Computed values

* rhombohedral CrO₃V (R32, no. 155), -1% (0001) biaxial strain: MACE-MPA-0 (machine-learned potential) volume 10 Å³/atom
* rhombohedral GaP (R3̄m, no. 166), +1% (112̄0) biaxial strain: MACE-MPA-0+D3(BJ) (machine-learned potential) volume 20 Å³/atom [expt.: unstrained GaP (F-43m): volume 20.24 Å³/atom (diffraction)]
* monoclinic HfO₈Ti₂Zr (Pm, no. 6), +1.5% [010] uniaxial strain: PET-OMat-S (machine-learned potential) volume 19 Å³/atom
* rhombohedral O₁₂S₃Sn₂ (R3̄, no. 148), -3% (0001) biaxial strain: rev-vdW-DF2 volume 14 Å³/atom
* tetragonal AgPt₆Zn (P4/mmm, no. 123), +0.5% [100] uniaxial strain: DFT-PBEsol volume 15 Å³/atom
* hexagonal MoNbSe₄ (P6̄m2, no. 187): PBE+D3(BJ) volume 20 Å³/atom
* trigonal MoS₈TaW₂ (P3m1, no. 156): PBE+D3(BJ) volume 18 Å³/atom
* hexagonal CrHfN₂ (P6̄m2, no. 187): DFT-PBE volume 10 Å³/atom
* rock-salt CdO: PBE+D3(BJ) volume 13 Å³/atom [expt.: volume 12.95 Å³/atom (diffraction)]
* monoclinic MoN₂W (C2/m, no. 12): MACE-MPA-0 (machine-learned potential) volume 10 Å³/atom
* cubic AlBa₂OsS₆ (Fm3̄m, no. 225): MACE-MPA-0 (machine-learned potential) volume 22 Å³/atom
* orthorhombic Cu₂NiSn (Amm2, no. 38): DFT-PBEsol volume 13 Å³/atom [expt.: Cu2NiSn (Fm-3m): volume 13.26 Å³/atom (diffraction)]
* orthorhombic Cs₂PbSe₃ (Cmcm, no. 63): DFT-PBEsol volume 38 Å³/atom
* monoclinic O₈Si₃Zr (C2, no. 5): MACE-MPA-0 (machine-learned potential) volume 18 Å³/atom
* orthorhombic As₂Ga₃Sb (Imm2, no. 44), -3% (100) biaxial strain: DFT-r2SCAN volume 24 Å³/atom
* monoclinic BaO₆Sc₂Zr (P2₁/c, no. 14): DFT-PBEsol volume 15 Å³/atom
* In2VPO8 (Amm2), +1.2% biaxial strain in the (001) plane: rev-vdW-DF2 volume 13 Å³/atom
* trigonal C₆Si₅Ti (P3m1, no. 156): MACE-MPA-0 (machine-learned potential) volume 11 Å³/atom
* hexagonal Ge₅Si (P6̄2m, no. 189): DFT-PBE volume 23 Å³/atom
* monoclinic NiPtSi₂ (P2₁, no. 4), +2% (001) biaxial strain: DFT-PBEsol volume 14 Å³/atom
* rhombohedral AsGa₆ (R3̄m, no. 166): DFT-PBE volume 24 Å³/atom
* tetragonal BaPbS₆Sn₂ (P4/mmm, no. 123): DFT-PBEsol volume 25 Å³/atom
* bct C (I4/mmm, no. 139): PET-OMAD-S (machine-learned potential) volume 6 Å³/atom [expt.: C (Fd-3m): volume 5.67 Å³/atom (diffraction)]
* B20 RuGe (P213), -3% biaxial strain in the (001) plane: DFT-PBEsol volume 14 Å³/atom